Calculated properties

compound  symmetry  system  theory  mean atomic volume [Å³ per atom]  lab value
C2Cl16Si6  P-1  at 1.5 GPa  HSE06+D3(BJ)  22.0  -
CuAgIr4  Amm2  -  MACE-MPA-0 (machine-learned potential)  14.6  -
PbFeCu  P4/nmm  -  GGA-PBEsol  16.2  -
Ni4Co3Mn3  P3m1  -  MACE-MPA-0 (machine-learned potential)  10.9  -
ordered In0.2Ga0.4Al0.4P  I-4m2  biaxially strained by -3% in the (001) plane  PET-OMat-S (machine-learned potential)  21.2  -
Hf3Te2Se  C2/m  -  rev-vdW-DF2  22.9  -
ZnCu  Pmmn  -  SCAN+rVV10  12.3  ZnCu (Pm-3m): volume 12.77 Å³/atom (diffraction)
FeRuNaP2  C2  -  PET-OMat-S (machine-learned potential)  14.7  -
In4Al3P5As2  R3m  at 4 GPa  GGA-PBEsol  22.7  -
PbPd  Cmcm  -  PET-MAD-S 1.6 (machine-learned potential)  22.2  -
HfZr2S3Te3  Cm  -  r²SCAN+D3(BJ)  26.9  -
K2Se5  C2/m  -  HSE  29.7  -
AlY4S3  I4/mmm  -  r²SCAN  22.7  -
tetragonal rutile vanadium dioxide  -  -  GGA-PBEsol  9.6  volume 9.77 Å³/atom (diffraction)
Mo5W4Nb  P4/mmm  -  MACE-MPA-0 (machine-learned potential)  16.1  -
TiZr2S2Se4  P3m1  biaxially strained by +1% in the (0001) plane  rVV10  24.2  -
β-cobalt aluminide  -  -  EAM (force field)  10.9  -
ilmenite-type ZnTiO3  R-3  +2% biaxial strain in the (0001) plane  GGA-PBEsol  10.5  -
Nb3Sb2  R-3m  P = 2 GPa  PET-OMat-S (machine-learned potential)  21.2  -
Ta3Ti3WIr5  Cmm2  at 5 GPa  HSE  15.1  -
AgPdSc2  Fm-3m  -  HSE  19.1  -
Al3Se2S  C2/m  chemically ordered, C2/m  GGA-PBEsol  18.7  -
ordered CdAl0.5In1.5O4  R-3m  -  GGA-PBEsol  13.0  -
Hf2VIn  P4/mmm  +1% biaxial strain in the (001) plane  MACE-MPA-0 (machine-learned potential)  20.0  -